First-principles data

Formula; Space group; Case; measured; Theory; Remark; Result
Ca₂RhAgN; P4/mmm; -; -; PBEsol; -; "elastic constant C33 339.0 GPa; elastic constant C44 33.78 GPa; Drude plasma energy (mean over directions) 4.640 eV; Drude plasma energy (in the basal plane) 2.818 eV; Drude plasma energy (along c) 6.979 eV; resistivity times mean free path, ρλ (mean over directions) 14.74 10⁻¹⁶ Ω m²"
Cr₂TiNbHf₂N₆; C2; -; -; r2SCAN; -; "density 9.117 g/cm³; mean distance to the nearest neighbour 2.120 Å; lattice constant a 5.369 Å; lattice constant b 9.226 Å; lattice constant c 5.364 Å; β of the conventional cell 109.9 °"
brannerite-type CuV₂O₆; C2/m; -; CuV2O6 (triclinic, P-1): ordered moment = 0.72 μB (for Cu, 0 K, powder neutron diffraction with NMR extrapolation); PBEsol; -; largest spin moment on one atom 0.575 μB
LaCuPdIn; R3m; on the lattice of LaPtPdIn; -; PBEsol; -; "density of states within about 0.2 eV of the Fermi level 0.731 states/eV per atom; mean Fermi velocity 4.366 10⁵ m/s; Drude plasma energy (mean over directions) 4.787 eV; Drude plasma energy (in the basal plane) 5.463 eV; Drude plasma energy (along c) 3.010 eV; resistivity times mean free path, ρλ (mean over directions) 11.90 10⁻¹⁶ Ω m²"
RhPt₂Mg₃; P4/mmm; -; -; r2SCAN; without LO-TO splitting; highest zone-center phonon frequency 339 cm⁻¹
BaSrAg2P2; P-3m1; -3.6% biaxial strain in the (0001) plane, other dimensions held; -; r2SCAN; -; "energy relative to the unstrained cell 38.47 meV/atom; mean in-plane stress, positive in tension -7.558 GPa"
Cs2H2FCl3; Fmm2; -; -; rSCAN; -; volume 27.8 Å³ per atom
Ta₂O₅; Cmmm; -; Ta2O5 (phase not stated): electronic permittivity = 4.84 (refractive index squared), refractive index = 2.28 (at 400 nm); PBEsol+D3(BJ)-ATM; -; "mean electronic relative permittivity 5.398; long-wavelength refractive index (mean over directions) 2.323"
CuAlF₆; R-3; -; -; SevenNet-0 (machine-learned potential); -; lowest optical phonon at the zone centre (negative if imaginary) 79.43 cm⁻¹
SbCu; P6₃/mmc; -; -; MS2; -; "density of states within about 0.2 eV of the Fermi level 0.420 states/eV per atom; mean Fermi velocity 7.960 10⁵ m/s"
Ca₄BiTe₂I; I4/mmm; -; -; LDA; without LO-TO splitting; highest zone-center phonon frequency 185 cm⁻¹
ScNi₄Cu; F-43m; pressurized to 6 GPa; -; r2SCAN; -; volume 11.8 Å³ per atom
AgHg₂InSe₂S₂; Fmm2; -; -; PBEsol; -; formation energy -0.30 eV per atom
Ag2CdSiSe4; I-42m; -1% uniaxial strain along [001]; -; HSE06; -; mean transverse strain 0.393 %
B₂CO; I-42d; -; -; AFQMC; -; cohesive energy 6.571 eV/atom
SrZnO₂; R-3m; -; -; r2SCAN; -; lowest optical phonon at the zone centre (negative if imaginary) 118.4 cm⁻¹
NaCuGaBO₄; I-4; -; -; MACE-MPA-0 (machine-learned potential); -; lowest optical phonon at the zone centre (negative if imaginary) 69.58 cm⁻¹
CdZn₃S₂Se₂; R3m; in the unit cell of MgZn₃S₂Se₂; -; r2SCAN; -; "mean distance to the nearest neighbour 2.390 Å; mean distance from the Cd site to its 4 nearest neighbours 2.546 Å"
MgCd3Zn2Se6; P1; -; -; PBEsol; doubtful; static dielectric constant 10.2
Pb₂Zn₃Se₄Te; R3m; -; -; PBEsol; -; formation energy -0.44 eV per atom
MgHgZn₂S₄; P3m1; -; -; HSE06; -; calculated band gap 2.03 eV
Fe₄Pt₄AlGa; P2/m; -; -; optB86b-vdW; -; net magnetic moment 1.10 μB per atom
Rb3AuCl2; Immm; -; -; PET-OMAD-S (machine-learned potential); -; volume 36.9 Å³ per atom
SrNi₂Al₃; P6/mmm; -; -; PBEsol+DMFT; -; "largest lasting moment of a d shell in the paramagnet 0.076 μB; largest instantaneous moment of a d shell 0.949 μB; mass enhancement of the quasiparticles 1.163"
B3Al2As4Sb; R3m; -; -; PBEsol; -; hole mass (harmonic mean over directions) 0.290 m_e
Ti₂Ir; I4/mmm; -; -; HSE06; -; "density of states within about 0.2 eV of the Fermi level 0.315 states/eV per atom; mean Fermi velocity 5.548 10⁵ m/s; shear modulus (Hill average) 126.7 GPa; Young's modulus (Hill average) 315.5 GPa; elastic constant C11 396.9 GPa; elastic constant C12 109.5 GPa"
CaAgPO₄; I-4; -; -; PBEsol; -; mean electron effective mass 0.56 electron masses
Ta₃Cr; P4/mmm; under biaxial strain of -1% in the (100) plane; -; MS1; -; "density of states within about 0.2 eV of the Fermi level 1.125 states/eV per atom; mean Fermi velocity 4.665 10⁵ m/s; energy relative to the unstrained cell 2.796 meV/atom; mean in-plane stress, positive in tension -2.619 GPa"
AgAl5; P-3m1; -; -; HSE06; doubtful: it includes the strain energy of another functional's geometry; formation energy -0.01 eV per atom
AuGaTe₂; P1; -; -; rev-vdW-DF2; -; formation energy -0.10 eV per atom
MnIr₂Al; Fm-3m; in the unit cell of MnCo₂Al; -; HSE06; without LO-TO splitting; highest zone-center phonon frequency 327 cm⁻¹
PdIn₂; Fm-3m; -; -; PBEsol; doubtful; density of states within about 0.4 eV of the Fermi level 0.337 states/eV per atom